crystal, space group, method, result, observed
orthorhombic Al2W3O12, -, BLYP, isotropic shear modulus 39.7 GPa; isotropic Young's modulus 100 GPa; isotropic Poisson's ratio 0.264; elastic constant C11 102 GPa; elastic constant C12 34.5 GPa; elastic constant C13 39.7 GPa, -
stolzite (PbWO4), -, vdW-DF-cx, isotropic shear modulus 26.3 GPa; isotropic Young's modulus 70.6 GPa; isotropic Poisson's ratio 0.341; elastic constant C11 114 GPa; elastic constant C12 71.3 GPa; elastic constant C13 52.2 GPa, -
α-B6O, -, AM05, isotropic shear modulus 208 GPa; isotropic Young's modulus 481 GPa; isotropic Poisson's ratio 0.155; elastic constant C11 593 GPa; elastic constant C12 131 GPa; elastic constant C13 52.4 GPa, "shear modulus 204 GPa (isotropic average), Young's modulus 484 GPa (polycrystal, 99% dense, pulse-echo ultrasound)"
calcite-type MgCO3, -, vdW-DF-cx, isotropic shear modulus 66.6 GPa; isotropic Young's modulus 166 GPa; isotropic Poisson's ratio 0.244; elastic constant C11 249 GPa; elastic constant C12 69.7 GPa; elastic constant C13 55.3 GPa, "shear modulus 68 GPa (magnesite, single crystal, 298 K, isotropic average), Young's modulus 169.7 GPa (magnesite), Poisson's ratio 0.247 (magnesite), C11 259 GPa (magnesite, 298 K), C12 75.6 GPa (magnesite), C13 58.8 GPa (ultrasonic)"
skutterudite CoSb3, -, optB88-vdW, isotropic shear modulus 56.8 GPa; isotropic Young's modulus 139 GPa; isotropic Poisson's ratio 0.222; elastic constant C11 179 GPa; elastic constant C12 35.5 GPa; elastic constant C13 35.5 GPa, "shear modulus 57 GPa (skutterudite, 298 K, 95% dense), Young's modulus 136 GPa (skutterudite, 298 K, 99% dense), Poisson's ratio 0.2 (skutterudite, 298 K, 99% dense)"
cubic CaB6, Pm-3m, r2SCAN+rVV10, isotropic shear modulus 92.5 GPa; isotropic Young's modulus 232 GPa; isotropic Poisson's ratio 0.254; elastic constant C11 458 GPa; elastic constant C12 6.5 GPa; elastic constant C13 6.5 GPa, Young's modulus 452 GPa (CaB6 type)
monoclinic MnB4, P2_1/c, rev-vdW-DF2, isotropic shear modulus 239 GPa; isotropic Young's modulus 557 GPa; isotropic Poisson's ratio 0.164; elastic constant C11 526 GPa; elastic constant C12 90.3 GPa; elastic constant C13 104 GPa, -
MnAl2O4 spinel, Fd-3m, vdW-DF3-opt2, isotropic shear modulus 76.3 GPa; isotropic Young's modulus 202 GPa; isotropic Poisson's ratio 0.322; elastic constant C11 265 GPa; elastic constant C12 150 GPa; elastic constant C13 150 GPa, "shear modulus 88.7 GPa (single crystal, Brillouin scattering), C11 271.3 GPa (single crystal, Brillouin scattering), C12 164.8 GPa (single crystal, Brillouin scattering)"
CaF2, Fm-3m, optB88-vdW, isotropic shear modulus 41.4 GPa; isotropic Young's modulus 107 GPa; isotropic Poisson's ratio 0.292; elastic constant C11 165 GPa; elastic constant C12 46.1 GPa; elastic constant C13 46.1 GPa, "shear modulus 43.1 GPa (273.1 K, Hill average of single-crystal constants), Young's modulus 111 GPa (polycrystal, coarse-grained), Poisson's ratio 0.29 (fluorite), C11 161.2 GPa (300 K, ultrasonic pulse-echo), C12 43.98 GPa (single crystal, 298 K)"
TbPO4, I41/amd, r2SCANh, isotropic shear modulus 65.8 GPa; isotropic Young's modulus 173 GPa; isotropic Poisson's ratio 0.316; elastic constant C11 294 GPa; elastic constant C12 31.7 GPa; elastic constant C13 103 GPa, -
cubic LiI, Fm-3m, HSEsol, isotropic shear modulus 14.7 GPa; isotropic Young's modulus 36.0 GPa; isotropic Poisson's ratio 0.227; elastic constant C11 39.8 GPa; elastic constant C12 13.0 GPa; elastic constant C13 13.0 GPa, "shear modulus 10.89 GPa (rock salt, single crystal, 295 K, Hill average of single-crystal constants, ultrasonic pulse), Young's modulus 27.45 GPa (NaCl structure, polycrystal, 298 K, Voigt-Reuss-Hill average of single-crystal constants, from single-crystal elastic constants), Poisson's ratio 0.262 (NaCl structure, polycrystal, 298 K, Voigt-Reuss-Hill average of single-crystal constants, from single-crystal elastic constants), C11 28.5 GPa (NaCl type, 298 K, adiabatic), C12 14 GPa (NaCl type, 298 K, adiabatic)"
hcp Ho, -, revTPSS, isotropic shear modulus 29.4 GPa; isotropic Young's modulus 72.1 GPa; isotropic Poisson's ratio 0.228; elastic constant C11 80.1 GPa; elastic constant C12 22.2 GPa; elastic constant C13 25.2 GPa, "shear modulus 26.7 GPa (low reliability), Young's modulus 67.17 GPa, Poisson's ratio 0.231 (hcp, 300 K), C11 76.5 GPa (295 K, measured values compiled by Hearmon), C12 26 GPa (α, hcp, single crystal, 300 K, adiabatic), C13 21.5 GPa (hcp, 300 K)"
Ca2Fe2O5, Pnma, PBE0, isotropic shear modulus 62.2 GPa; isotropic Young's modulus 162 GPa; isotropic Poisson's ratio 0.304; elastic constant C11 217 GPa; elastic constant C12 94.1 GPa; elastic constant C13 93.1 GPa, -
L12 Cu3Au, Pm-3m, RPBE, isotropic shear modulus 40.9 GPa; isotropic Young's modulus 111 GPa; isotropic Poisson's ratio 0.352; elastic constant C11 156 GPa; elastic constant C12 109 GPa; elastic constant C13 109 GPa, "C11 187 GPa (L1_2, single crystal, 298 K), C12 138.3 GPa (fcc, single crystal, ordered); Cu3Au (fcc, Fm-3m): Young's modulus 114.74 GPa (polycrystal)"
Ca2N, R-3m, PBE0, isotropic shear modulus 15.6 GPa; isotropic Young's modulus 41.0 GPa; isotropic Poisson's ratio 0.312; elastic constant C11 108 GPa; elastic constant C12 30.4 GPa; elastic constant C13 4.7 GPa, -
cubic FeV2O4, Fd-3m, vdW-DF3-opt2, isotropic shear modulus 44.0 GPa; isotropic Young's modulus 122 GPa; isotropic Poisson's ratio 0.393; elastic constant C11 236 GPa; elastic constant C12 168 GPa; elastic constant C13 168 GPa, -
trigonal CoBr2, P-3m1, vdW-DF2, isotropic shear modulus 9.50 GPa; isotropic Young's modulus 24.9 GPa; isotropic Poisson's ratio 0.310; elastic constant C11 55.7 GPa; elastic constant C12 24.0 GPa; elastic constant C13 9.3 GPa, -
gamma'-MoC, P6_3/mmc, LDA, isotropic shear modulus 148 GPa; isotropic Young's modulus 392 GPa; isotropic Poisson's ratio 0.325; elastic constant C11 552 GPa; elastic constant C12 184 GPa; elastic constant C13 354 GPa, MoC (hexagonal): Poisson's ratio 0.204
rock-salt CaO, Fm-3m, PBE0, isotropic shear modulus 80.8 GPa; isotropic Young's modulus 196 GPa; isotropic Poisson's ratio 0.215; elastic constant C11 222 GPa; elastic constant C12 61.4 GPa; elastic constant C13 61.4 GPa, "shear modulus 80.59 GPa (B1), Young's modulus 181 GPa (polycrystal, 273 K), Poisson's ratio 0.21 (300 K, isotropic average from elastic moduli), C11 224 GPa (cubic), C12 59 GPa (NaCl type, single crystal, 298 K)"
B2 TiCo, -, HSE06, isotropic shear modulus 106 GPa; isotropic Young's modulus 257 GPa; isotropic Poisson's ratio 0.208; elastic constant C11 272 GPa; elastic constant C12 83.9 GPa; elastic constant C13 83.9 GPa, "shear modulus 54 GPa, Young's modulus 143 GPa, C11 203 GPa (rectangular parallelepiped resonance), C12 129 GPa (rectangular parallelepiped resonance)"
C15 HfV2, Fd-3m, r2SCAN+D4, isotropic shear modulus 34.4 GPa; isotropic Young's modulus 94.1 GPa; isotropic Poisson's ratio 0.368, "Poisson's ratio 0.37 (300 K, ultrasonic)"
otavite (CdCO3), -, r2SCAN0, isotropic shear modulus 38.5 GPa; isotropic Young's modulus 104 GPa; isotropic Poisson's ratio 0.346; elastic constant C11 204 GPa; elastic constant C12 105 GPa; elastic constant C13 85.0 GPa, -
ulexite (NaCaB5O6(OH)6·5H2O), -, vdW-DF-cx, isotropic shear modulus 19.5 GPa; isotropic Young's modulus 50.1 GPa; isotropic Poisson's ratio 0.284; elastic constant C11 81.3 GPa; elastic constant C12 17.8 GPa; elastic constant C13 20.3 GPa, -
AlB2-type TaB2, -, LAK, isotropic shear modulus 200 GPa; isotropic Young's modulus 494 GPa; isotropic Poisson's ratio 0.236; elastic constant C11 615 GPa; elastic constant C12 147 GPa; elastic constant C13 213 GPa, "shear modulus 228 GPa (powder), Young's modulus 550 GPa"
cubic SrF2, Fm-3m, BLYP, isotropic shear modulus 30.9 GPa; isotropic Young's modulus 79.6 GPa; isotropic Poisson's ratio 0.287; elastic constant C11 113 GPa; elastic constant C12 37.2 GPa; elastic constant C13 37.2 GPa, "shear modulus 34.91 GPa (fluorite, 295 K, Hill average of single-crystal constants, ultrasonic pulse), Young's modulus 88 GPa (298 K), Poisson's ratio 0.288 (260 K, Hill average of single-crystal elastic constants), C11 125 GPa (single crystal, 298 K, adiabatic), C12 42.98 GPa (300 K, ultrasonic pulse-echo)"
Li2B4O7, I41cd, B3LYP, isotropic shear modulus 43.7 GPa; isotropic Young's modulus 98.7 GPa; isotropic Poisson's ratio 0.129; elastic constant C11 127 GPa; elastic constant C12 13.5 GPa; elastic constant C13 28.4 GPa, "C11 135 GPa (single crystal, constant electric field), C12 1.1 GPa, C13 30 GPa (single crystal)"
zinc-blende CdSe, -, B3LYP, isotropic shear modulus 17.0 GPa; isotropic Young's modulus 45.2 GPa; isotropic Poisson's ratio 0.333; elastic constant C11 58.5 GPa; elastic constant C12 38.3 GPa; elastic constant C13 38.3 GPa, "CdSe (F-43m): Young's modulus 53 GPa (film, on GaSb (211)B substrate, nanoindentation); CdSe (P63mc): shear modulus 15.3 GPa, Poisson's ratio 0.37"
strontianite (SrCO3), -, optB86b-vdW, isotropic shear modulus 31.9 GPa; isotropic Young's modulus 82.2 GPa; isotropic Poisson's ratio 0.287; elastic constant C11 74.8 GPa; elastic constant C12 34.0 GPa; elastic constant C13 45.3 GPa, shear modulus 31 GPa (Brillouin scattering)
alpha-Mg3Bi2, P-3m1, revTPSS, isotropic shear modulus 16.8 GPa; isotropic Young's modulus 44.1 GPa; isotropic Poisson's ratio 0.316; elastic constant C11 63.7 GPa; elastic constant C12 34.7 GPa; elastic constant C13 23.1 GPa, "shear modulus 13.4 GPa (resonant ultrasound spectroscopy), Young's modulus 36 GPa (by resonant ultrasound spectroscopy)"
scheelite-type BaWO4, I4_1/a, r2SCAN+rVV10, isotropic shear modulus 27.1 GPa; isotropic Young's modulus 71.7 GPa; isotropic Poisson's ratio 0.323; elastic constant C11 104 GPa; elastic constant C12 63.8 GPa; elastic constant C13 47.6 GPa, -
spinel-type K2Cd(CN)4, -, HSEsol, isotropic shear modulus 3.47 GPa; isotropic Young's modulus 9.72 GPa; isotropic Poisson's ratio 0.399; elastic constant C11 22.0 GPa; elastic constant C12 13.1 GPa; elastic constant C13 13.1 GPa, -
AlB2-type ZrB2, -, r2SCAN+D4, isotropic shear modulus 243 GPa; isotropic Young's modulus 549 GPa; isotropic Poisson's ratio 0.130; elastic constant C11 588 GPa; elastic constant C12 55.4 GPa; elastic constant C13 123 GPa, "shear modulus 221.2 GPa, Young's modulus 450 GPa (ceramic), Poisson's ratio 0.11 (polycrystal), C11 567.8 GPa (single crystal, 300 K), C12 56.9 GPa (single crystal, 300 K), C13 121 GPa (hexagonal)"